Calculated properties

According to PET-MAD-S 1.6 (machine-learned potential), CdSiAs2 (space group R3m, #160) has a single-crystal elastic constant C44 of 25.05 GPa, a Poisson's ratio (Voigt–Reuss–Hill average) of 0.327, a polycrystalline longitudinal sound velocity of 4.285 km s⁻¹, a v_t (polycrystal) of 2.175 km s⁻¹ and an elastic-constant Debye temperature T_D of 248.3 K.
According to SevenNet-l3i5 (machine-learned potential), CdPb2Te3 (space group P-3m1, #164) has a single-crystal elastic constant C44 of 17.41 GPa, a Poisson's ratio (Voigt–Reuss–Hill average) of 0.335, a polycrystalline longitudinal sound velocity of 2.824 km s⁻¹, a v_t (polycrystal) of 1.406 km s⁻¹ and an elastic-constant Debye temperature T_D of 146.2 K.
At the PET-OMat-S+D3(BJ) (machine-learned potential) level, MgGeN2 (space group P3m1, #156) shows a single-crystal elastic constant C44 of 57.34 GPa.
According to PET-MAD-S 1.6 (machine-learned potential), PbCd2F6 (space group I4/mmm, #139) has a single-crystal elastic constant C44 of 21.35 GPa, a Poisson's ratio (Voigt–Reuss–Hill average) of 0.365, a polycrystalline longitudinal sound velocity of 4.358 km s⁻¹, a v_t (polycrystal) of 2.011 km s⁻¹ and an elastic-constant Debye temperature T_D of 277.8 K.
According to PET-MAD-S 1.6 (machine-learned potential), Hf2TaNbN4 (space group P3m1, #156) (P3m1 ordered phase, 10% dissimilar pairs) has a single-crystal elastic constant C44 of 169.3 GPa, a highest zone-center phonon frequency of the computed cell of 662.1 1/cm, a configurational energy relative to the ordered P3m1 structure containing 20% unlike pairs of 4.366 meV/atom, a Poisson's ratio (Voigt–Reuss–Hill average) of 0.203, a polycrystalline longitudinal sound velocity of 6.141 km s⁻¹ and a v_t (polycrystal) of 3.748 km s⁻¹.
According to LDA, CdSiSe2 (space group P-6m2) has a single-crystal elastic constant C44 of 17.78 GPa.
According to MACE-MPA-0 (machine-learned potential), Nb2Zr2TiN5 (space group R-3m, #166) has a single-crystal elastic constant C44 of 157.4 GPa, a Poisson's ratio (Voigt–Reuss–Hill average) of 0.329, a polycrystalline longitudinal sound velocity of 7.718 km s⁻¹, a v_t (polycrystal) of 3.899 km s⁻¹ and an elastic-constant Debye temperature T_D of 582.0 K.
At the PET-OMat-S (machine-learned potential) level, CsGeCl3 (space group R3m, #160) shows a single-crystal elastic constant C44 of 7.16 GPa, a Poisson's ratio (Voigt–Reuss–Hill average) of 0.245, a polycrystalline longitudinal sound velocity of 2.280 km s⁻¹, a v_t (polycrystal) of 1.326 km s⁻¹ and an elastic-constant Debye temperature T_D of 135.0 K.
According to SevenNet-l3i5 (machine-learned potential), CaCu2ZrSn2 (space group R3m, #160) has a single-crystal elastic constant C44 of 34.42 GPa, a Poisson's ratio (Voigt–Reuss–Hill average) of 0.307, a polycrystalline longitudinal sound velocity of 4.091 km s⁻¹, a v_t (polycrystal) of 2.159 km s⁻¹ and an elastic-constant Debye temperature T_D of 257.9 K.
According to r2SCAN, NbN (space group Fm-3m) has a single-crystal elastic constant C44 of 73.58 GPa, a Poisson's ratio (Voigt–Reuss–Hill average) of 0.328, a polycrystalline longitudinal sound velocity of 7.725 km s⁻¹, a v_t (polycrystal) of 3.910 km s⁻¹ and an elastic-constant Debye temperature T_D of 591.7 K. When it is measured, the C44 is 117 GPa (295 K, neutron scattering), the Poisson's ratio is 0.26 (sound velocity) and the Debye temperature is 363 K (calorimetric, heat capacity). When NbN (hexagonal epsilon-NbN, P63/mmc) is measured, the longitudinal speed of sound is 8.77 km/s (ceramic, 300 K, ultrasonic interferometry) and the transverse speed of sound is 4.91 km/s (ceramic, 300 K, ultrasonic interferometry).
At the SevenNet-l3i5 (machine-learned potential) level, MoNbCo6 (space group P4/mmm) shows a single-crystal elastic constant C44 of 106.3 GPa, a Poisson's ratio (Voigt–Reuss–Hill average) of 0.342, a polycrystalline longitudinal sound velocity of 6.079 km s⁻¹, a v_t (polycrystal) of 2.980 km s⁻¹ and an elastic-constant Debye temperature T_D of 436.8 K.
According to CHGNet 0.3.0 (machine-learned potential), hexagonal WC (space group P-6m2, #187) (at the lattice parameters of WN) has a single-crystal elastic constant C44 of 48.05 GPa, a Poisson's ratio (Voigt–Reuss–Hill average) of 0.385, a polycrystalline longitudinal sound velocity of 5.508 km s⁻¹, a v_t (polycrystal) of 2.382 km s⁻¹ and an elastic-constant Debye temperature T_D of 367.0 K. Experiment gives unstrained WC (P-6m2) a C44 of 328 GPa (single crystal), a Poisson's ratio of 0.22 (298 K), a longitudinal speed of sound of 6.655 km/s, a transverse speed of sound of 3980 m/s and a Debye temperature of 493 K (calorimetric).
At the MACE-MPA-0 (machine-learned potential) level, YIn2GaO6 (space group R3, #146) shows a single-crystal elastic constant C44 of 60.81 GPa, a Poisson's ratio (Voigt–Reuss–Hill average) of 0.324, a polycrystalline longitudinal sound velocity of 6.171 km s⁻¹, a v_t (polycrystal) of 3.150 km s⁻¹ and an elastic-constant Debye temperature T_D of 448.8 K.
According to r2SCAN+rVV10, bcc W has a single-crystal elastic constant C44 of 150.0 GPa, a Poisson's ratio (Voigt–Reuss–Hill average) of 0.291, a polycrystalline longitudinal sound velocity of 5.322 km s⁻¹, a v_t (polycrystal) of 2.888 km s⁻¹ and an elastic-constant Debye temperature T_D of 383.4 K. In experiments on W (Im-3m), the C44 is 160.6 GPa (single crystal, 300 K), the Poisson's ratio is 0.28 (bulk), the longitudinal speed of sound is 5410 m/s (polycrystal, drawn), the transverse speed of sound is 2.9 km/s and the Debye temperature is 315 K (calorimetric, fit at T near theta/2).
At the LDA level, Pt (space group Fm-3m) shows a single-crystal elastic constant C44 of 82.15 GPa, a Poisson's ratio (Voigt–Reuss–Hill average) of 0.395, a polycrystalline longitudinal sound velocity of 4.234 km s⁻¹, a v_t (polycrystal) of 1.768 km s⁻¹ and an elastic-constant Debye temperature T_D of 243.0 K. Experiment gives it a C44 of 76.5 GPa (single crystal, 300 K), a Poisson's ratio of 0.38 (293 K), a longitudinal speed of sound of 3.96 km/s (polycrystal, 293 K), a transverse speed of sound of 1.67 km/s (298 K) and a Debye temperature of 240 K (calorimetric, low-temperature limit).
At the PET-OMat-S (machine-learned potential) level, GeSi2C3 (space group P63mc) shows a single-crystal elastic constant C44 of 143.3 GPa, a Poisson's ratio (Voigt–Reuss–Hill average) of 0.167, a Vickers hardness predicted by an empirical model of 25.13 GPa, a polycrystalline longitudinal sound velocity of 10.04 km s⁻¹, a v_t (polycrystal) of 6.346 km s⁻¹ and an elastic-constant Debye temperature T_D of 933.6 K.